First-principles data

Calculations on Nb5Ir7 (space group Pmm2) (at a pressure of 12 GPa) with DFT-r2SCAN (remark: doubtful: the average over energy may be far from the value at the Fermi level itself, and can even change the other way) yield a density of states within about 0.4 eV of the Fermi energy of 0.748 states/eV per atom.
When unstrained HfFe6Ge6 (P6/mmm) is measured, the ordered moment is 1.9 μB (for Fe, powder neutron diffraction at low temperature). With AM05, we obtain for HfFe6Ge6 (space group P6/mmm) (biaxially strained by -2.4% in the (10-10) plane) a density of states within about 0.4 eV of the Fermi energy of 0.962 states/eV per atom, a spin polarisation in the vicinity of the Fermi level of -42.30 % and a maximum site-projected spin moment of 1.264 μ_B.